{"compound": "SnMgSr", "space_group": "Pnma", "method": "r2SCAN", "volume per atom [Å3/atom]": 29.6, "measured": "volume 29.35 Å³/atom (diffraction)"}
{"compound": "Mn₂CuNaO₆", "space_group": "P6₃/mcm", "system": "pair: Cu Mn", "method": "PET-OMATPES scaled to r2SCAN+rVV10, in a cluster expansion on structures that the potential relaxed and DFT didn't", "order–disorder Tc (MLIP cluster expansion, rescaled to DFT) [K]": 700, "T for full site disorder (MLIP-based CE, DFT-scaled) [K]": 2240, "proportion of anti-site defects at 1000 K (MLIP-based CE, DFT-scaled) [%]": 51.6, "ordering energy ΔE_ord (CE of a machine-learned interatomic potential, with scaling to DFT) [meV per atom]": 29}
{"compound": "CoLa₄O₈", "space_group": "Cmmm", "method": "r2SCAN+U", "remark": "the magnetic order is undecided", "magnetization M [μ_B/atom]": 0.08}
{"compound": "RbAu2Br6Cl", "space_group": "Cc", "system": "no spin", "method": "r2SCAN+rVV10", "crystal density [g/cm^3]": 5.32, "cohesive energy Ec [eV per atom]": 2.46}
{"compound": "CsAu5Si2P8", "space_group": "Pm", "method": "r2SCAN", "shear elastic modulus [GPa]": 18, "Young's modulus E [GPa]": 47}
{"compound": "Mn₂SiSe₄", "space_group": "Pnma", "method": "r2SCAN", "theoretical E_gap [eV]": 1.09}
{"compound": "TcNbPbNaO₆", "space_group": "Cm", "method": "r2SCAN", "E_f [eV per atom]": -2.11}
{"compound": "ferric phosphate", "space_group": "Cc", "method": "PBE", "magnetization M [μ_B/atom]": 0.00}
{"compound": "GdRuSiH", "space_group": "P4/nmm", "method": "r2SCAN", "shear elastic modulus [GPa]": 69, "Young's modulus E [GPa]": 168}
{"compound": "ZnLu₃P₃S", "space_group": "R3m", "method": "HSE06", "theoretical E_gap [eV]": 0.21}
{"compound": "Au₂IBr", "space_group": "Cmme", "system": "gap: HSE06, wavelength: 589, thickness: 500", "method": "an independent-particle absorption spectrum (r2SCAN+rVV10, shifted to HSE06's gap)", "theoretical absorption onset relative to the band gap [eV]": 0.60, "spread of the absorption onset energy E_onset between polarisations [eV]": 0.35, "α at λ = 589 nm [per μm]": 0.00, "theoretical maximum solar cell efficiency for a film 500 nm thick [%]": 7.7, "optical constant n at 589 nm": 2.73, "optical anisotropy Δn (589 nm)": 0.066}
{"compound": "NaOH·2H₂O", "space_group": "Pmm2", "method": "r2SCAN+rVV10", "E_f [eV per atom]": -1.20}
{"compound": "In₂Na", "space_group": "F4̄3m", "method": "r2SCAN", "magnetization M [μ_B/atom]": 0.00}
{"compound": "WNBr₃", "space_group": "Cmc2₁", "method": "r2SCAN+rVV10", "E_f [eV per atom]": -0.54}
{"compound": "Cs2TlCrF6", "space_group": "Fm-3m", "method": "r2SCAN", "remark": "the magnetic order is undecided", "magnetization M [μ_B/atom]": 0.00}
{"compound": "thallium(I) chloride", "space_group": "P2₁3", "method": "r2SCAN+rVV10", "E_f [eV per atom]": -1.18, "measured": "TlCl (Pm-3m): formation enthalpy -204.1 kJ/mol (298 K)"}